DFT results

## In5P4As (Imm2), -1.5% uniaxial strain along [010]
GFN1-xTB (tight binding) results
energy relative to the unstrained cell: 1.296 meV/atom
uniaxial stress, positive in tension: -1.007 GPa

## trigonal LaScO3 (P3m1, #156)
GGA-PBE results
hole mass (harmonic mean over directions): 1.929 m_e

## PtAg (P63/mmc)
PET-OMat-S (machine-learned potential) results
bulk modulus: 158 GPa

## TaNbN2 (P-6m2)
r²SCAN results
remark: doubtful: it includes the strain energy of another functional's geometry
energy of formation: -1.36 eV/atom

## HfSe2, sheet, on the lattice of HfS2
HSEsol results
electron affinity: 4.96 eV

## trigonal VHfSSe3 (P3m1, #156), nonmagnetic calculation
vdW-DF-cx results
remark: doubtful: it includes the strain energy of another functional's geometry
energy relative to the ferromagnetic start: 118.1 meV per V atom

## alpha-WO3 (P4/nmm, #129)
GW (G₀W₀@PBE) results
calculated smallest direct gap: 1.127 eV
measured: WO3 (P21/c): smallest direct gap 3.5 eV (direct optical gap, photoelectrochemical)

## trigonal Al2NP (P3m1, #156), at 1.5 GPa
LDA results
change in volume: -1.209 %

## orthorhombic Ni3Ag3Al2 (Pmm2, #25), (001) in-plane biaxial strain of -2%
EAM (force field) results
volume: 14.8 Å³/atom

## ordered Zr0.5Ti0.5SSe, 2D sheet, uniaxially strained in-plane by +2%, normal to a shortest lattice vector
GGA-PBE results
ionization energy: 5.64 eV

## PrMnCo (Ima2), -2.4% biaxial strain in the (001) plane
GGA-PBE results
remark: doubtful
net moment: 0.00 μB/atom

## rhombohedral ordered NaCl0.8Br0.2 (R-3m, #166), (11-20) in-plane biaxial strain of +1.2%
GGA-PBEsol results
volume: 23.2 Å³/atom

## orthorhombic TaNb5P6 (Imm2, #44), (010) in-plane biaxial strain of +2.4%
optB88-vdW results
density of states within about 0.4 eV of the Fermi level: 0.284 states/eV per atom

## WS2, sheet, +0.75% biaxial strain in its plane
LDA results
energy relative to the unstrained cell: 1.623 meV/atom
mean in-plane stress, positive in tension: 1.406 N/m

## trigonal ordered Sn0.2Si0.8C (P3m1, #156), (0001) in-plane biaxial strain of -1.2%
PET-OMat-S (machine-learned potential) results
lowest optical phonon at the zone centre (negative if imaginary): 93.68 cm⁻¹

## cubic K2SiF6 (Fm-3m)
r²SCAN results
density: 2.820 g/cm³
mean distance to the nearest neighbour: 1.954 Å
lattice constant a: 8.036 Å
mean distance from the K site to its 12 nearest neighbours: 2.858 Å
measured: density 2.75 g/cm³ (hieratite), a = 8.134 Å (298 K, diffraction)

## 2H-AgAlO2, (0001) in-plane biaxial strain of +4.5%
WC results
volume: 12.0 Å³/atom
measured: unstrained AgAlO2 (P63/mmc): volume 11.09 Å³/atom (diffraction)

## cubic YNb (Pm-3m, #221)
GGA-PBEsol results
volume: 22.4 Å³/atom

## ZrTiSe4 (P2/m), -1.2% biaxial strain in the (100) plane
PBE+D3(BJ) results
remark: doubtful
density of states within about 0.2 eV of the Fermi level: 0.232 states/eV per atom

## orthorhombic BaF2 (Pnma, #62)
GGA-PBE results
volume: 18.7 Å³/atom
measured: BaF2 (Fm-3m): volume 19.86 Å³/atom (diffraction)

## monoclinic ZnSiO3 (C2/m, #12)
HSE06@PBE results
calculated smallest direct gap: 4.841 eV

## trigonal PbCdSSe (P3m1, #156), +1% strain along [11-20], no Poisson relaxation
GGA-PBE results
remark: doubtful
mean electron mass: 0.13 m_e

## SnPtSe4, 2D sheet
revPBE results
electron affinity: 4.53 eV

## Cd2SSe (Pmc21), Pmc21 order with 67% unlike pairs
PET-MAD-S 1.6 (machine-learned potential) results
energy relative to the Pm order: -1.397 meV/atom